Calculated properties

## hexagonal TiMo3S8 [P-6m2, #187]
GFN1-xTB (tight binding) results
remark: doubtful: it relaxed to a cell whose proportions differ from the given one's by over 8%
calculated smallest direct gap: 0.573 eV

## B1 PbTe
GW (G0W0 from PBE) results
calculated smallest direct gap: 1.084 eV
measured: smallest direct gap 0.32 eV (rocksalt, 300 K, direct)

## tetragonal SrCaMoWO8 [I-4, #82], +3% biaxial strain parallel to (001)
r2SCAN results
calculated smallest direct gap: 4.126 eV

## triclinic ordered Hf0.75Zr0.25O2 [P1, #1]
B3LYP results
calculated smallest direct gap: 5.835 eV

## tetragonal TlAg2AsO4 [I-42m, #121]
WC results
calculated smallest direct gap: 1.594 eV

## rhombohedral ordered In0.5Al0.5N [R3m, #160], under 1 GPa
r2SCAN+rVV10 results
calculated smallest direct gap: 1.220 eV
measured: In0.5Al0.5N (alloy, wurtzite, P63mc): optical gap 2.56 eV (film, sputtered on sapphire, degenerate n-type 10^20-10^21 cm-3, Burstein-Moss shifted)

## trigonal Au2NaClBr2 [P3m1, #156], under 2 GPa
HSE03 results
calculated smallest direct gap: 0.852 eV

## antifluorite K2S
GW (G0W0 from PBE) results
calculated smallest direct gap: 4.497 eV

## trigonal In2Ga2SSe3 [P3m1, #156], (0001) biaxial strain, ε∥ = +2%, ε⊥ = 0
PBE+D4 results
calculated smallest direct gap: 0.276 eV

## LaLuY2O6 [Pm], -3% uniaxial strain along [010]
LAK results
calculated smallest direct gap: 4.445 eV

## normal spinel MgIn2O4
HSE06@PBE results
calculated smallest direct gap: 3.455 eV

## tetragonal W2MoO9 [P4/mmm, #123]
r2SCAN results
calculated smallest direct gap: 0.918 eV

## rhombohedral La4Ti3O12 [R-3, #148]
PBEsol results
calculated smallest direct gap: 2.953 eV
measured: band gap 3.95 eV (powder, diffuse reflectance onset)

## CuAu-ordered GaAlAs2 [P-4m2], +3% uniaxial strain along [100]
GW (G0W0 from PBE) results
calculated smallest direct gap: 1.735 eV

## orthorhombic ordered AlAs0.5Sb0.5 [Pmn21, #31]
PBE0 results
calculated smallest direct gap: 2.291 eV

## cubic ZrPtSi [F-43m, #216]
PW91 results
calculated smallest direct gap: 1.867 eV

## NaLiFe2F6 [Amm2], no spin
PBEsol0 results
calculated smallest direct gap: 5.447 eV

## ZrTiO4 [I-4m2], +2% biaxial strain in the (001) plane
GW (G0W0 from PBE) results
calculated smallest direct gap: 3.897 eV
measured: unstrained ZrTiO4 (alloy, Pbcn): band gap 3.65 eV (diffuse reflectance at room temperature)

## Se [P3121], +4.5% biaxial strain in the (0001) plane
SCAN results
calculated smallest direct gap: 1.224 eV
measured: unstrained Se (P3221): smallest direct gap 1.95 eV (at an unstated temperature)

## monoclinic ordered Sn0.5Si0.5O2 [C2, #5]
HSE06@PBE results
calculated smallest direct gap: 5.068 eV

## orthorhombic PbCd2S3 [Imm2, #44]
PBE results
calculated smallest direct gap: 2.087 eV

## RbO3Cl [R3m], +1.6% uniaxial strain along [1-100], other dimensions held
PBE0 results
calculated smallest direct gap: 7.784 eV

## orthorhombic ordered Ge0.5Sn0.5O2 [Cmmm, #65]
LDA results
calculated smallest direct gap: 0.884 eV

## BaSrZrGeO6 [F-43m], on the lattice of BaSrZrSnO6
PBE0@PBE results
calculated smallest direct gap: 5.663 eV